ReO3-type HfCaF6; r2SCAN; magnetic moment: 0.0 μB per atom
Au8Y (No. 139); r2SCAN; magnetic moment: 0.0 μB per atom
ReRhFeO6 (No. 113); r²SCAN+rVV10; volume: 10 Å³ per atom
Re4CoSi (I422), (211) surface, no spin; r2SCAN; surface energy: 3.1 J/m²
TiRbCl3 (No. 194); r²SCAN+rVV10; largest atomic moment: 1.34 μB; magnetisation: 0.00 T
ReLi2O3 (No. 12); r²SCAN linear response; magnon bandwidth by linear response: 445 meV; Curie-Weiss temperature by linear response: -1026 K; magnon speed by linear response: 166.0 km/s
Ag2TeS (No. 14); PBE; formation energy: 0.0 eV per atom
UYAs2 (No. 166); PBE; density: 8.11 g/cm³; energy above competing phases: -10 meV/atom; cohesive energy: 5.26 eV/atom; states at Fermi level: 0.71 per eV per atom
NbSr2O3N (No. 107); r²SCANh; formation energy: -2.6 eV per atom
MgNd3 (No. 221); PBE; bulk modulus: 35 GPa
CrLi4Cl6F (No. 216); r²SCAN+U; volume: 21 Å³ per atom
YIrSn (P-62m); r2SCAN; density: 10.49 g/cm³; cohesive energy: 5.74 eV/atom; states at Fermi level: 0.794 per eV per atom
BeBaSi2O6 (No. 9); HSE06; calculated least direct gap: 7.29 eV
Sr2NiOsO6 (Fm-3m); r2SCAN; formation energy: -2.1 eV per atom
La4BiO4Br (C2/m); r²SCAN+rVV10; calculated band gap: 0.4 eV
Pt2CoFe (No. 44); r²SCAN+rVV10; magnetic moment: 1.5 μB per atom
CaCs2Cl4 (No. 55); r²SCAN+rVV10; magnetic moment: 0.0 μB per atom
lithium aluminum selenide (LiAlSe2) (No. 65); r2SCAN; formation energy: -1.2 eV per atom
tin (Sn) (No. 148); r2SCAN; density: 6.26 g/cm³; cohesive energy: 3.16 eV/atom; states at Fermi level: 0.147 per eV per atom; vs expt.: Sn (I41/amd): cohesive energy = 302.1 kJ/mol (atomization enthalpy at 298 K); Sn (β (white, body-centred tetragonal), I41/amd): density = 7.29 g/cm³
Sr2OTe (No. 122); HSE06; volume: 29 Å³ per atom
Au3NaRb2As2 (No. 160); r²SCAN+rVV10; magnetic moment: 0.0 μB per atom
Mn5O8 (No. 166), double counting: following, kelvin: 600; PBEsol+DMFT at 600 K, paramagnetic (remark: probably too wide); paramagnet's gap by DMFT: 2.5 eV
lithium periodate (LiIO4) (No. 88); r2SCAN; density: 4.40 g/cm³; cohesive energy: 3.02 eV/atom
CuAg2NaF6 (No. 4); r2SCAN; formation energy: -1.8 eV per atom
Fe4HfSc (No. 216), transition: Curie; PBE linear response; Curie-Weiss temperature by linear response: 1143 K; magnon bandwidth by linear response: 563 meV; spin-wave stiffness by linear response: 586 meV Å²
LuBiP2O8 (No. 119); HSE06; calculated least direct gap: 6.27 eV
CuPb2F6 (No. 63); r2SCAN; magnetic moment: 0.0 μB per atom
KLaTcO4 (P4/nmm); r2SCAN; largest atomic moment: 1.30 μB; magnetisation: 0.00 T; lead of parallel spins over the best other order: -122 meV per magnetic atom
CuYGe (No. 194); r2SCAN; formation energy: -0.8 eV per atom
Cr2CuCaBa2F14 (No. 15); r²SCAN+U; volume: 14 Å³ per atom; vs expt.: volume = 13.40 Å³/atom (diffraction)
cobalt chloride (CoCl2) (No. 227); r²SCAN+U; magnetic moment: 1.0 μB per atom
RhZr4Si4 (No. 12); r2SCAN; volume: 17 Å³ per atom